DFT-r2SCAN gives orthorhombic HfTi2Nb4P (Cmcm, No. 63) a ΔHf of -0.44 eV per atom. DFT-r2SCAN gives trigonal RaNiMn2O6 (P-31m, No. 162) (remark: the magnetic order is undecided) a maximum local moment m_max of 2.54 μB, a volume magnetization μ0M of 0.34 T and an energy of the lowest non-ferromagnetic order relative to the ferromagnetic state of -28 meV per magnetic atom. DFT-r2SCAN gives monoclinic DyFeGe2 (P21/m, No. 11) (remark: 4f moments left out) a magnetic moment per atom of 0.00 μ_B/atom. DFT-PBE gives tetragonal MgGaGe (P4/nmm, No. 129) a ΔHf of -0.01 eV per atom. derived from the RPA on formation and cohesion (on PBEsol's orbitals) gives ScNi (Pm-3m) a heat released on formation per unit weight in the random phase approximation of 0.915 kJ/g. G0W0 from r²SCAN gives Na2Ba2OTe2 (I4/mmm) (start: r²SCAN) a G0W0-corrected r2SCAN minimum direct band gap of 3.32 eV and a difference between the direct and fundamental band gaps (G0W0 from r2SCAN) of 0.16 eV. DFT-HSE06 predicts that Cs3KHgSe3 (P-62c) has a computed direct gap Eg^dir of 2.55 eV. r²SCAN+U+rVV10 predicts that rhombohedral ZnMnBr4 (R-3m, No. 166) has a cell volume per atom of 25.9 Å3/atom. r²SCAN+U predicts that tetragonal FePa2O6 (P42/mnm, No. 136) has a bulk modulus K of 144 GPa. r²SCAN+U gives orthorhombic Rb2MgCrF6 (Pmc21, No. 26) a computed energy gap of 2.05 eV. DFT-r2SCAN predicts that cubic potassium tetrafluoroberyllate (Fd-3m, No. 227) has a ΔHf of -3.16 eV per atom. DFT-HSE06 gives orthorhombic K5CuO2I2 (Pbam, No. 55) a computed direct gap Eg^dir of 2.88 eV. r²SCAN+U+rVV10 predicts that Li3Mn2FeO6 (C2/m) has a theoretical density of 4.34 g cm⁻³ and an energy above the convex hull of competing phases of 41 meV per atom. DFT-r2SCAN predicts that double perovskite Ba2YReO6 has a magnetic moment per atom of 0.00 μ_B/atom. DFT-r2SCAN predicts that tetragonal ThCoB4 (I4/mmm, No. 139) (remark: the magnetic order is undecided) has a maximum local moment m_max of 0.82 μB, a volume magnetization μ0M of 0.12 T, a magnitude of the spin polarization at the Fermi level of 33 % and an energy of the lowest non-ferromagnetic order relative to the ferromagnetic state of 2 meV per magnetic atom. r²SCAN+D4 gives monoclinic CNSI (P21, No. 4) a cell volume per atom of 26.0 Å3/atom. DFT-PBE gives rhombohedral ZrV4N5 (R-3m, No. 166) a shear modulus G of 146 GPa and a tensile modulus of 370 GPa. DFT-r2SCAN predicts that monoclinic PrMn2As3O12 (P2, No. 3) (remark: 4f levels left out) has a computed direct gap Eg^dir of 2.21 eV. DFT-HSE06 gives orthorhombic KAuSe2 (Immm, No. 71) a computed direct gap Eg^dir of 1.38 eV. DFT-r2SCAN gives hexagonal Ta2GeN (P63/mmc, No. 194) a magnetic moment per atom of 0.00 μ_B/atom. r²SCAN+U gives trigonal FeGa2F9 (P-3m1, No. 164) a computed energy gap of 4.11 eV. DFT-PBE predicts that Cr2AlC MAX phase (P63/mmc) has a computed energy gap of 0.00 eV. In experiments on it, the band gap is 0 eV (a metal, no gap). DFT-r2SCAN predicts that rhombohedral LiCr5Se8 (R3m, No. 160) has a computed energy gap of 0.00 eV. DFT-r2SCAN gives cubic Sc3AsSe3 (Pm-3m, No. 221) a ΔHf of -1.75 eV per atom.